First-principles data

rev-vdW-DF2 predicts that orthorhombic MoN2Nb in Pmma, no. 51 (remark: doubtful: it includes the strain energy of another functional's geometry) has an energy relative to the P-3m1 order with 25% unlike pairs of -6.266 meV/atom.

PET-OMat-S+D3(BJ) (machine-learned potential) predicts that rhombohedral GaInO6Zn3 in R3m, no. 160 (+3.6% uniaxial strain along [1-100]) has a volume of 12 Å³ per atom.

LAK gives orthorhombic Al2GaN6Sc3 in Amm2, no. 38 (-2.4% biaxial strain in the (100) plane) a calculated band gap of 2.2 eV.

PET-OMat-S (machine-learned potential) predicts that monoclinic C2Hf2N3Nb3 in C2/m, no. 12 has a volume of 12 Å³ per atom.

PBE+D3 gives a two-dimensional (2D) nanosheet of ordered AlSe0.5S0.5 (+0.75% biaxial strain in its plane) an ionization energy of 6.0 eV.

PBE+D3(BJ) predicts that cubic ordered AlSb0.25As0.75 in P-43m, no. 215 has an electron effective mass of 0.13 electron masses.

PBEsol predicts that orthorhombic BaCd2S3 in Cmmm, no. 65 has a density of states within about 0.2 eV of the Fermi level of 0.114 states/eV per atom.

PBEsol predicts that 2H-AlAuO2 in P6_3/mmc, no. 194 (+1% biaxial strain in the (0001) plane, other dimensions held) has an energy relative to the unstrained cell of 2.480 meV/atom, a mean in-plane stress, positive in tension of 3.968 GPa and a hole mass (harmonic mean over directions) of 1.464 m_e.

PBE gives W2NbMoGe2Si6 in Pm (+1% biaxial strain in the (001) plane) a density of states within about 0.4 eV of the Fermi level of 0.236 states/eV per atom.

PBE gives rhombohedral ordered PbTe0.5S0.5 in R-3m, no. 166 a volume of 31 Å³ per atom.

PBE gives NiAs-type titanium monoarsenide in P6_3/mmc, no. 194 a volume of 18 Å³ per atom.

PET-MAD-S 1.6 (machine-learned potential) predicts that o-zirconium ruthenium phosphide (-0.5% uniaxial strain along [001]) has a volume of 15 Å³ per atom.

PBEsol predicts that yavapaiite-type BaMoO8P2 (+1.6% biaxial strain in the (001) plane, other dimensions held) has a mean distance to the nearest neighbour of 1.684 Å, a shortest distance from O to its first shell of neighbours of 1.520 Å and a longest distance from O to its first shell of neighbours of 1.567 Å.

PBEsol predicts that a two-dimensional (2D) nanosheet of indium(II) sulfide (InS) (+1.5% uniaxial strain in its plane, at right angles to a shortest lattice vector, other dimensions held) has a mean distance to the nearest neighbour of 2.518 Å, a height between the outermost atoms of 5.123 Å, a shortest distance from In to its first shell of neighbours of 2.518 Å and a longest distance from In to its first shell of neighbours of 2.771 Å.

PBEsol gives tetragonal ordered ZnSe0.25Te0.75 in I-42m, no. 121 an electron effective mass of 0.09 electron masses.

rigid-ion Morse (force field) gives orthorhombic ordered Ba0.5Sr0.5ZrO3 in Imm2, no. 44 a volume of 15 Å³ per atom.

PBEsol gives V6CoNi in Pm-3 a lattice constant a of 4.600 Å, a density of 7.221 g/cm³, a mean distance to the nearest neighbour of 2.360 Å, a shortest distance from Ni to its first shell of neighbours of 2.574 Å and a longest distance from Ni to its first shell of neighbours of 2.574 Å.

PBEsol predicts that hexagonal ordered CuS0.5Se0.5 in P-6m2, no. 187 has a density of states within about 0.4 eV of the Fermi level of 0.322 states/eV per atom.

r²SCAN gives Pd in Fm-3m (-1% biaxial strain in the (110) plane) a volume of 15 Å³ per atom. Measurements on unstrained Pd (Fm-3m) find a volume of 14.71 Å³/atom (diffraction).

PET-MAD-S 1.6 (machine-learned potential) predicts that zinc-blende gallium bismide (-1% biaxial strain in the (110) plane) has an energy relative to the unstrained cell of 1.730 meV/atom and a mean in-plane stress, positive in tension of -0.900 GPa.

PBE gives brookite titania in Pbca, no. 61 a lattice constant a of 5.180 Å, a lattice constant b of 9.270 Å, a lattice constant c of 5.507 Å, a density of 4.013 g/cm³, a mean distance to the nearest neighbour of 1.891 Å and a shortest distance from Ti to another atom of 1.869 Å. When it is measured, a = 9.19 Å (oP24, on the paper's own axes) and the density is 4133 kg/m³ (brookite, theoretical (X-ray) density).

PBE predicts that Sn3Se2Te in P-3m1 has an elastic constant C44 of 42.82 GPa, a Poisson's ratio (Hill average) of 0.244, a longitudinal speed of sound in a polycrystal of 3.709 km/s, a transverse speed of sound in a polycrystal of 2.157 km/s and an elastic Debye temperature of 230.7 K.

PBE gives LiPZr2O6 in P4/mmm a lowest optical phonon at the zone centre (negative if imaginary) of -396.9 cm⁻¹.

LDA gives TiN in P63/mmc (on the lattice of ZrN) a mean distance to the nearest neighbour of 2.256 Å and a mean distance from the Ti site to its 6 nearest neighbours of 2.256 Å.